Simulation summary

Mn4CuSn2Sb2 (P-6m2) | r²SCAN | net spin moment: 0.00 μ_B/atom
Sn<sub>2</sub>RhTlS<sub>6</sub> (Cmcm, #63) | r²SCAN+rVV10 | volume per atom: 25.7 A^3/atom
antifluorite sodium telluride | r²SCAN+rVV10 | volume per atom: 31.6 A^3/atom; vs measured: volume 32.42 Å³/atom (diffraction)
MgBrF (Pmmn, #59) | r²SCAN+rVV10 | volume per atom: 19.3 A^3/atom
thallium calcium chloride (Cmcm, #63) | HSE06 | calculated lowest direct bandgap: 5.24 eV
CrAgF<sub>6</sub> (R-3, #148) | r²SCAN+U | formation energy per atom: -2.14 eV atom⁻¹
LuNi3Si2 (P6/mmm) | PBE | formation energy per atom: -0.71 eV atom⁻¹
Li4MgCo3O8 (R-3m) | r²SCAN+U | volume per atom: 8.2 A^3/atom
Ni<sub>3</sub>K<sub>2</sub>Te<sub>4</sub> (R-3m, #166) | HSE06 | calculated energy band gap: 1.14 eV
Rh<sub>2</sub>GdSi<sub>2</sub> (I4/mmm, #139) | PBE | volume per atom: 16.7 A^3/atom
ZrU<sub>3</sub>N<sub>4</sub>Te<sub>2</sub> (P4/mmm, #123) | r²SCAN | crystallographic density D<sub>x</sub>: 9.65 g/cm3 | energy above the lowest-energy combination of other phases: 19 meV/atom | cohesive energy per atom: 6.23 eV atom⁻¹ | DOS at the Fermi level: 0.27 per eV per atom
Cs2NiIrO6 (P-3m1) | r²SCAN | formation energy per atom: -1.16 eV atom⁻¹
SnRuCe (C2/m, #12) | r²SCAN | volume per atom: 22.9 A^3/atom
CoLaH<sub>5</sub> (Immm, #71) | r²SCAN | formation energy per atom: -0.47 eV atom⁻¹
RuOF<sub>3</sub> (Cc, #9) | r²SCAN | maximum altermagnetic spin splitting: 0.37 eV | average AM spin splitting: 0.061 eV | energy gain of the most stable altermagnetic configuration over the lowest non-altermagnetic one: 3.0 meV per magnetic atom
Ag<sub>4</sub>RbBr<sub>5</sub> (F-43m, #216) | HSEsol | volume per atom: 33.1 A^3/atom
Rh<sub>2</sub>UGe<sub>2</sub> (P4/nmm, #129) | r²SCAN | crystallographic density D<sub>x</sub>: 10.98 g/cm3 | energy above the lowest-energy combination of other phases: -25 meV/atom | cohesive energy per atom: 5.53 eV atom⁻¹ | DOS at the Fermi level: 0.79 per eV per atom
MnCs<sub>2</sub>GeF<sub>6</sub> (Amm2, #38) | r²SCAN+rVV10 | net spin moment: 0.00 μ_B/atom
AgLiRb<sub>2</sub>Cl<sub>6</sub> (I4/mmm, #139) | HSE06 | calculated lowest direct bandgap: 1.42 eV
BiMn<sub>2</sub>Sb (P6<sub>3</sub>/mmc, #194) | r²SCAN | crystallographic density D<sub>x</sub>: 7.78 g/cm3 | energy above the lowest-energy combination of other phases: 50 meV/atom | cohesive energy per atom: 2.91 eV atom⁻¹ | DOS at the Fermi level: 0.28 per eV per atom
PbCa<sub>2</sub>Cl<sub>6</sub> (P-6, #174) | r²SCAN | formation energy per atom: -2.24 eV atom⁻¹
Fe<sub>5</sub>ZnO<sub>8</sub> (F-43m, #216), transition: Curie | r²SCAN+U fit to orders | Curie-Weiss temperature from energy mapping: -233 K | magnon bandwidth from energy mapping: 79 meV | spin stiffness D (fit to magnetic orderings): 44 meV Å²
zircon-type europium phosphate | PBEsol | Hubbard-I f-to-conduction-band excitation energy: 9.0 eV
SrZnPH (P4/nmm) | PBE | net spin moment: 0.00 μ_B/atom